Simulation summary

Compound; Space group; System; Functional; Remark; Result; experiment
fluorite-type purple gold; -; -; SOGGA11; -; density of states within about 0.4 eV of the Fermi level 0.303 states/eV per atom; -
delafossite CuGaO2; R-3m; Sb substituting for Ga, 25% Sb; TASK; -; "theoretical widest gap near the Fermi level 1.622 eV; theoretical gap between filled and empty levels 1.622 eV"; undoped CuGaO2 (R-3m): band gap = 2.55 eV (powder, optical absorption)
La5Ag2Sb; I4/mcm; Cu substituting for Ag, 1 in 8; r2SCAN+D3(BJ)+SOC; doubtful: it includes the strain energy of another functional's geometry; substitution energy 0.19 eV; -
rock-salt hafnium monocarbide; Fm-3m; aluminum atom occupying a hafnium lattice site, 1 out of 16; DFT-r2SCAN; -; density of states within about 0.4 eV of the Fermi level 0.173 states/eV per atom; -
Y3InN2; P63/mmc; Ti substituting for Y (3-fold site), 1 in 18; PET-MAD-S 1.6 (machine-learned potential); -; substitution energy 0.72 eV; -
CsAgCdTe2; I-4m2; (100) surface, 9.1 Å film; N12-SX; -; theoretical smallest direct gap 1.895 eV; -
AgAlS2; P3m1; Co substituting for Ag, 11.1% Co; MVS; -; "net spin moment of the cell 1.999 μB; largest spin moment on one atom 1.955 μB"; -
NiWO4 (nickel(II) tungstate); P2/c; antimony atom occupying a nickel lattice site, 1 out of 4; r2SCAN+rVV10; not the ground state; "theoretical widest gap near the Fermi level 0.963 eV; theoretical gap between filled and empty levels 0.000 eV"; undoped NiWO4 (wolframite, P2/c): band gap = 2.97 eV
ScZnSn; Pnma; (100) surface, 13.3 Å film; HSEsol; -; theoretical band gap 0.00 eV; -
IrNiCuAl (110) surface; F-43m; 6.2 Å thick layer; DFT-r2SCAN; doubtful: the cell's symmetry or starting geometry may have kept it from a lower structure; surface energy 2.13 J/m²; -
Rb2LiAlH6 (110) surface; Fm-3m; 8.4 Å thick layer; DFT (LDA); -; theoretical smallest direct gap 1.837 eV; -
Cs2CaCl2I2; I4/mmm; -; DFT-r2SCAN; -; "lattice constant a 5.485 Å; lattice constant c 19.15 Å"; -
Ba3O2; I41md; (110) surface, 10.9 Å film; MACE-MPA-0 (machine-learned potential); -; surface energy 0.02 J/m²; -
Mo2Al2B7C; Fmm2; far configuration; HISS; doubtful: it includes the strain energy of another functional's geometry; interaction energy of the pair (negative for attraction) -0.179 eV; -
La2Y2Zn3Ga; R3m; -; DFT-HSE06; -; "transverse speed of sound in a polycrystal 2.408 km/s; elastic Debye temperature 271.3 K"; -
ordered PbS0.75Se0.25; Cmmm; tin atom occupying a lead lattice site (next to 5 S and 1 Se), 1 out of 16; DD-r2SCANH; -; "theoretical widest gap near the Fermi level 0.741 eV; theoretical gap between filled and empty levels 0.741 eV"; -
Ti2MoSb; P4/mmm; zirconium atom occupying a titanium lattice site, 1 out of 16; r2SCAN+D3(BJ)-ATM+SOC; -; substitution energy 0.22 eV; -
Nb4W3; R-3m; -; DFT-PBEsol; -; density of states within about 0.4 eV of the Fermi level 0.830 states/eV per atom; -
orthorhombic calcium metagermanate perovskite (100) surface; -; 8.0 Å thick layer; DFT-PBEsol; -; electron affinity 4.44 eV; -
La3ZrO; Pm-3m; neutral oxygen monovacancy, periodic cell with 40 atoms; DFT-r2SCAN; -; density of states within about 0.4 eV of the Fermi level 1.056 states/eV per atom; -
Sb2AsS2; C2/m; two-dimensional structure, 3 monolayers; HSE06+D3; -; ionization energy 4.64 eV; -
Ti5Zn2Al; I4/mmm; -; r2SCAN+D3(BJ); -; theoretical band gap 0.00 eV; -
LiMnIrO6; P312; -; BEEF-vdW; doubtful: it includes the strain energy of another functional's geometry; formation energy -1.14 eV per atom; -
ordered In0.625Ga0.375Te0.5Se0.5; Cm; -; rVV10; without LO-TO splitting; highest zone-center phonon 227 cm⁻¹; -